Simulation summary

[r2SCAN+rVV10] gallium aluminum phosphide Ga4AlP5 in R3m, No. 160: computed VBM–CBM gap = 1.81 eV
[r2SCAN+rVV10] Sr2MnTeO6 in I4/m, No. 87 (remark: not the ground state): computed VBM–CBM gap = 0.79 eV
[PBEsol] scandium indium gallium nitride Sc2InGaN4 in Cmmm, No. 65: computed VBM–CBM gap = 0.62 eV
[LDA] intermetallic IrAgSn4 in P4/mmm, No. 123: computed VBM–CBM gap = 0.00 eV
[DD-RSH-CAM] Ag2ZnSiSe4 in Pmn21: computed VBM–CBM gap = 1.97 eV
[DD-r2SCANH] gallium aluminum nitride GaAlN2 in I-42d, No. 122: computed VBM–CBM gap = 4.84 eV
[B1WC] Cu2InGaSe2S2 in Fmm2, -2.25% uniaxial strain along [010], other dimensions held: computed VBM–CBM gap = 1.10 eV; vs measured: Cu2InGaSe2S2 (alloy, I-42d): band gap = 1.56 eV (nanostructure, 295 K, optical absorption)
[PBEsol] Zr3In in P63/mmc: computed VBM–CBM gap = 0.00 eV
[HISS] Ra2Be4AsP3 in Amm2, No. 38: computed VBM–CBM gap = 1.17 eV
[BEEF-vdW] ScIn2Te2S2 in Cm, No. 8: computed VBM–CBM gap = 0.00 eV
[HSE06+D3(BJ)] silver zirconium chloride Ag2ZrCl6 in R-3, No. 148, -1% equibiaxial strain in (0001): computed VBM–CBM gap = 4.03 eV
[GW (G0W0@PBEsol)] VGeP in I4mm, No. 107: computed VBM–CBM gap = 0.00 eV
[r2SCAN50] bismuth selenide Bi2Se5 in Fdd2, No. 43: computed VBM–CBM gap = 2.93 eV
[LDA] lithium barium zirconium sulfide Li2Ba2ZrS5 in C2/m, No. 12, -1% equibiaxial strain in (001): computed VBM–CBM gap = 0.88 eV
[HSE06] mercury zinc sulfide HgZnS2 in Pmn2_1, No. 31: computed VBM–CBM gap = 1.48 eV
[optB86b-vdW] V2Cu3Pd3 in C222 (remark: not the ground state): computed VBM–CBM gap = 0.00 eV
[HISS+SOC] Sc4GaPS2 in P2/m, No. 10: computed VBM–CBM gap = 0.00 eV
[rev-vdW-DF2] niobium selenide NbSe2 in P4_2/mnm, No. 136, P = 2.5 GPa: computed VBM–CBM gap = 0.00 eV; vs measured: NbSe2 (P63/mmc) at ambient pressure: band gap = 0 eV (a metal, no gap)
[HSE06] Hg2Zn3Se4Te in R3m: computed VBM–CBM gap = 0.65 eV
[HSE06] scandium gallium tungsten oxide ScGaWO6 in P-31c, No. 163, at the lattice parameters of ScInWO6: computed VBM–CBM gap = 3.54 eV
[HSE06] Co5AlIn2 in I4/mmm: computed VBM–CBM gap = 0.00 eV
[r²SCAN] cesium lithium iodide Cs2Li3I5 in C2/m, No. 12, P = 4 GPa: computed VBM–CBM gap = 4.28 eV
[LAK] intermetallic NiAl2 in Fm-3m, No. 225: computed VBM–CBM gap = 0.00 eV
[LDA] hafnium germanide Hf3Ge in Pm-3m, No. 221: computed VBM–CBM gap = 0.00 eV; vs measured: Hf3Ge (P42/n): band gap = 0 eV (metallic, no gap)
[HLE17] rocksalt SrTe: computed VBM–CBM gap = 2.64 eV; vs measured: smallest direct gap = 3.6 eV (optical spectroscopy)
[mBEEF] gallium indium nitride Ga5In3N8 in P3m1, No. 156: computed VBM–CBM gap = 0.69 eV
[HSE06] lautite (CuAsS) in Pnma (remark: doubtful): computed VBM–CBM gap = 0.58 eV
[r²SCAN] gallium aluminum oxide GaAlO2 in R-3m, No. 166: computed VBM–CBM gap = 0.00 eV
[revTPSS] TiSiO4 in Cmmm, No. 65, P = 5 GPa: computed VBM–CBM gap = 1.09 eV
[DD-RSH-CAM] MgSnP2 in I-42d, +2.4% uniaxial strain along [110]: computed VBM–CBM gap = 2.03 eV
[HSE06] intermetallic Hf2Co in P-3m1, No. 164, at the lattice parameters of Hf2Ru: computed VBM–CBM gap = 0.00 eV; vs measured: unstrained Hf2Co (E9_3, Fd-3m): band gap = 0 eV (a metal, no gap)
[r2SCAN+rVV10] V2CN in Amm2, No. 38: computed VBM–CBM gap = 0.00 eV